Sr3CaSO3 [Pm-3m] / SG4 / bulk elastic modulus 74 GPa
AuBO2 [I-42d] / GGA-PBEsol / bulk elastic modulus 223 GPa
ZrGeS2Se2 [P-3m1] / r2SCAN+rVV10 / bulk elastic modulus 37 GPa
RuCoAl [Cmcm] / PET-OMat-S (machine-learned potential) / bulk elastic modulus 182 GPa
MgHfZn6 [P4/mmm] / GGA-PBEsol / bulk elastic modulus 88 GPa
CaAgGaAl2 [I4mm] / GGA-PBEsol / bulk elastic modulus 72 GPa
YAu2Ga3 [P6/mmm] / GGA-PBEsol / bulk elastic modulus 103 GPa
HfGeO4 [I4_1/amd] / MACE-MPA-0 (machine-learned potential) / bulk elastic modulus 199 GPa [experimental value: HfGeO4 (I41/a): bulk modulus 242 GPa (high-pressure angle-dispersive powder X-ray diffraction)]
CdGa4Bi4Se [R3m] / MACE-MPA-0 (machine-learned potential) / bulk elastic modulus 42 GPa
CsIrTe2 [P6_3/mmc] / SOGGA11 / bulk elastic modulus 36 GPa
Cd4SSe2Te [P-4m2] / GGA-PBEsol / bulk elastic modulus 51 GPa
TiNb5N6 [R32] / GGA-PBEsol / bulk elastic modulus 326 GPa
Nb5Al [Cmmm] / HSE06 / bulk elastic modulus 173 GPa
Y3ZnNiCuAl3 [P-6] / PET-OMat-S (machine-learned potential) / bulk elastic modulus 78 GPa
Hg5S2Se3 [Imm2] / PET-MAD-S 1.6 (machine-learned potential) / bulk elastic modulus 49 GPa
WMo2S4Te2 [Cm] / PET-OMat-S+D3(BJ) (machine-learned potential) / bulk elastic modulus 60 GPa
BaMgSiSn2 [I-4m2] / HSE06 / bulk elastic modulus 42 GPa
ScZrPSe [R3m] / PET-MAD-S 1.6 (machine-learned potential) / bulk elastic modulus 95 GPa
Sr2PbSnO6 [P2_1/c] / GGA-PBEsol / bulk elastic modulus 132 GPa
LuNbN2 [P6_3/mmc] / GGA-PBEsol / bulk elastic modulus 266 GPa
Nb5Fe [Cmmm] / GGA-PBEsol / bulk elastic modulus 198 GPa
Ti3Se2S4 [C2/m] / HSE06+D3(BJ) / bulk elastic modulus 49 GPa
Rb2SeI6 [Fm-3m] / PET-MAD-S 1.6 (machine-learned potential) / bulk elastic modulus 11 GPa
TaSi5C6 [P3m1] / PET-OMAD-S (machine-learned potential) (remark: doubtful: the cell is unstable against strain in DFT) / bulk elastic modulus 209 GPa
SrTe2O6 [R3] / rVV10 / bulk elastic modulus 41 GPa
Ti3Co2Cu3 [P-62m] / PET-OMat-S (machine-learned potential) / bulk elastic modulus 141 GPa
Cd5MgS4Se2 [P-3m1] / GGA-PBEsol / bulk elastic modulus 78 GPa
Ga2Al2As3Sb [Cmm2] / MACE-MPA-0 (machine-learned potential) / bulk elastic modulus 62 GPa
TaW3Mo3Al [R3] / PET-OMAD-S (machine-learned potential) / bulk elastic modulus 246 GPa
TaMn2S6 [C2/m] / rVV10 / bulk elastic modulus 43 GPa
Sc4Au6CuAg [I4mm] / GGA-PBEsol / bulk elastic modulus 131 GPa
Ti2CO [R3m] / HSE06 / bulk elastic modulus 247 GPa